Calculated properties

| crystal | space group | case | functional | remark | result | expt. |
|---|---|---|---|---|---|---|
| cubic InTa₃ | Fm3̄m | (100) facet | r²SCAN | - | work function 3.94 eV | - |
| orthorhombic Bi₂SiO₅ | Cmc2₁ | (310) facet | r²SCAN | - | ionization potential 6.10 eV | - |
| orthorhombic MoBa₃N₄ | Pbca | (210) facet | r²SCAN | - | surface energy 0.73 J/m² | - |
| monoclinic Zr₅N₂ | C2/c | (201̄) facet | r²SCAN | on the Zr side of (20−1), with the saddle 0.94 eV below the gas | barrier to splitting gaseous H2O in r2SCAN 0.00 eV | - |
| tetragonal Bi₂PdSr | P4/nmm | - | r²SCAN+rVV10 | - | net magnetic moment 0.00 μB per atom | - |
| orthorhombic CaC₂O₄ | Pmna | - | DD-r²SCANH | - | theoretical band gap 7.96 eV | - |
| monoclinic FeNi₂Se₄ | C2/m | - | r²SCAN | - | shear modulus 35 GPa; Young's modulus 89 GPa | - |
| ZrNb7Ga24 | P4/mmm | dilute Zr solute | r²SCAN | - | heat of solution of the dopant -2.02 eV; heat of solution of the dopant at saturation 0.07 eV; change of volume by one atom of the dopant 5.3 Å³; binding energy of the dopant with a vacancy -0.10 eV | - |
| cubic GaPd₃Li₄ | Im3̄m | (110) facet | r²SCAN | - | surface energy 0.91 J/m² | - |
| monoclinic LaBa₃S₄ | P2/c | - | HSE06 | - | theoretical band gap 0.00 eV | - |
| MnP-type FeP | Pnma | - | r²SCAN | - | formation energy -0.45 eV per atom | formation enthalpy -117 kJ/mol (298 K) |
| cubic Cd₃Ti₃O | Fd3̄m | - | r²SCAN | - | bulk modulus 109 GPa | - |
| hexagonal InSc₂Se | P6₃/mmc | neutral vacancy on the Se sublattice | r²SCAN+rVV10 | - | change of the net moment by a vacancy 0.00 μB | - |
| rhombohedral W₂Zn₂SrBa₃O₁₂ | R3m | - | r²SCAN+rVV10 | - | bulk modulus 151 GPa | - |
| triclinic MoW₅La₃₆O₇₂ | P1̄ | - | r²SCAN | - | formation energy -3.49 eV per atom | - |
| rhombohedral K₂BrCl | R3̄m | - | HSE06 | - | theoretical least direct gap 5.86 eV | - |
| orthorhombic LaFeO3 | Pnma | - | r²SCANh | - | volume 12.1 Å³ per atom | volume 12.10 Å³/atom (50 K, diffraction) |
| monoclinic WCoSmNaO₆ | P2₁ | - | r²SCAN+U+rVV10 | - | formation energy -2.53 eV per atom | - |
| monoclinic V₃Ca₂O₈ | C2/m | double counting: following, kelvin: 600 | r²SCAN+DMFT at 600 K, paramagnetic | - | paramagnet's largest lasting local moment along one axis by DMFT 0.99 μB | - |
| orthorhombic Hf₁₆Sc₇YN₁₆ | Fmmm | no spin | r²SCAN | - | density 10.17 g/cm³; cohesive energy 6.85 eV/atom; states at Fermi level 0.438 per eV per atom | - |
| 2H-GaAgO₂ | - | - | HSE06 | - | theoretical least direct gap 3.47 eV; theoretical band gap with spin-orbit coupling 2.08 eV | GaAgO2 (Pna21): band gap 2.2 eV (powder); GaAgO2 (α, delafossite, R-3m): band gap 2.38 eV |
| rhombohedral Zr₄CN₃ | R3̄m | - | r²SCAN | - | bulk modulus 253 GPa | - |
| rhombohedral MgBa₂B₆O₁₂ | R3̄ | - | r²SCAN+rVV10 | - | density 3.92 g/cm³; energy above competing phases 11 meV/atom; cohesive energy 6.63 eV/atom | - |
| tetragonal GaInCuAgTe₄ | I4̄ | - | HSE06 | - | theoretical band gap 1.11 eV | - |